Compound & Space group & System & Functional & Remark & Cell volume per atom [Å3/atom] & experiment \\
\hline
rhombohedral ordered Ge0.5Si0.5C & R3m, No. 160 & - & GFN1-xTB (tight binding) & - & 12.2 & - \\
tetragonal Ta2Pb & I4/mmm, No. 139 & - & r2SCAN+SOC & - & 19.7 & - \\
orthorhombic MgSnO3 & Cmcm, No. 63 & - & rigid-ion Morse (force field) & - & 11.0 & - \\
rhombohedral GeTe & - & -0.5% uniaxial deformation along [1-100] & PBEsol & - & 26.1 & unstrained GeTe (Fm-3m): volume 27.27 Å³/atom (diffraction) \\
tetragonal RbSrBi & P4/nmm, No. 129 & - & r2SCAN+D4 & - & 47.6 & - \\
tetragonal CuInSe2 & P-4m2, No. 115 & -1.5% isotropic strain within the (001) plane & r2SCAN & - & 24.3 & unstrained CuInSe2 (I-42d): volume 24.30 Å³/atom (293 K, diffraction) \\
CuI & C2/m & - & HSE06+D3(BJ) & - & 28.7 & CuI (F-43m): volume 27.74 Å³/atom (diffraction) \\
tetragonal HfMg & P4/nmm, No. 129 & - & r2SCAN+SOC & - & 22.5 & - \\
trigonal CuPd & P3m1, No. 156 & - & HSEsol+SOC & - & 13.1 & CuPd (Pm-3m): volume 13.34 Å³/atom (diffraction) \\
CaPtPb2O6 & Cmmm & at 2.5 GPa & r2SCAN & - & 13.9 & - \\
Sr2Ca2I3Br5 & Cm & - & r2SCAN+D3(BJ) & - & 38.6 & - \\
rhombohedral Nb2W2O11 & R-3m, No. 166 & - & rVV10 & - & 15.9 & - \\
cubic ZrAl3 & Pm-3m, No. 221 & at a pressure of 12 GPa & PBEsol & - & 15.4 & ZrAl3 (I4/mmm) at ambient pressure: volume 17.34 Å³/atom (diffraction) \\
rhombohedral As2SSe2 & R-3m, No. 166 & - & LDA & - & 20.9 & - \\
cubic Ca3NF3 & Pm-3m, No. 221 & - & PET-OMAD-S (machine-learned potential) & - & 15.3 & - \\
tetragonal KCuCl2 & I-42d, No. 122 & +1.5% isotropic strain within the (001) plane & r2SCAN+D4 & - & 23.7 & - \\
tetragonal ordered In0.5Al0.5P & P-4m2, No. 115 & +1.5% isotropic strain within the (100) plane & r2SCAN & - & 23.5 & - \\
tetragonal B3N2P & I-4m2, No. 119 & +3% uniaxial deformation along [100] & PET-OMat-S (machine-learned potential) & - & 7.8 & - \\
rhombohedral ordered Ba0.5Ca0.5S & R-3m, No. 166 & - & MACE-MPA-0 (machine-learned potential) & - & 28.4 & - \\
NaScW2O8 & I-4 & - & HSE06 & - & 11.7 & - \\
tetragonal CaWO4 & I41/a, No. 88 & - & vdW-DF-cx & - & 12.9 & volume 13.02 Å³/atom (298 K, diffraction) \\
monoclinic W2Ta3 & C2/m, No. 12 & - & HISS & - & 17.0 & - \\
trigonal ordered Mg0.5Zn0.5O & P-3m1, No. 164 & at a pressure of 5 GPa & PET-OMat-S+D3(BJ) (machine-learned potential) & - & 9.4 & - \\
orthorhombic Nb4Ni & Fmmm, No. 69 & - & vdW-DF2 & - & 17.7 & - \\
tetragonal Sr4AsBiO & I4mm, No. 107 & - & PET-MAD-S 1.6 (machine-learned potential) & - & 29.9 & - \\
rhombohedral KLaTl2I6 & R3, No. 146 & - & revM06 & doubtful: it relaxed to a cell whose proportions differ from the given one's by over 8% & 48.6 & - \\
rhombohedral ordered Si0.5Ge0.3Sn0.2 & R3m, No. 160 & at a pressure of 2 GPa & r2SCAN & - & 23.0 & - \\
orthorhombic BSeF & Amm2, No. 38 & - & LDA & - & 18.2 & - \\
tetragonal AuAg3 & I4/mmm, No. 139 & -3% isotropic strain within the (001) plane & r2SCAN+D3(BJ)-ATM & - & 16.8 & - \\
hexagonal La2LiCuSi2 & P-6m2, No. 187 & - & MACE-MPA-0 (machine-learned potential) & - & 22.3 & - \\
monoclinic Ir2RhTe3S6 & C2/m, No. 12 & - & PET-OMAD-S (machine-learned potential) & - & 20.9 & - \\
orthorhombic ordered In0.25Ga0.75P0.75As0.25 & Amm2, No. 38 & - & PBEsol & - & 22.0 & - \\